formula & space group & case & experimental value & theory & result \\
\hline
Na2MnSiO4 & #7 & - & - & PBE & calculated E_gap 1.73 eV \\
TaV2B2 & #26 & - & - & r²SCAN & magnetic moment per atom 0.00 Bohr magnetons per atom \\
CePdP & #194 & - & - & r²SCAN & magnetic moment per atom 0.00 Bohr magnetons per atom \\
LiBeOF & #164 & - & - & r²SCAN & V/N 7.4 Å³/atom \\
Cs2Ca3SnSb4 & P42/mcm & - & - & PBE & magnetic moment per atom 0.00 Bohr magnetons per atom \\
GaTeBr & #58 & - & - & r2SCAN+rVV10 & magnetic moment per atom 0.00 Bohr magnetons per atom \\
Pt2B & #76 & non-spin-polarized & - & r²SCAN & crystallographic density Dx 16.74 g cm⁻³; cohesive energy 6.12 eV atom⁻¹; density of states at the Fermi level 0.369 per eV per atom \\
AgSbTe2 & #166 & - & AgSbTe2 (P4/mmm): volume 27.91 Å³/atom (293 K, diffraction) & HSE06 & V/N 28.3 Å³/atom \\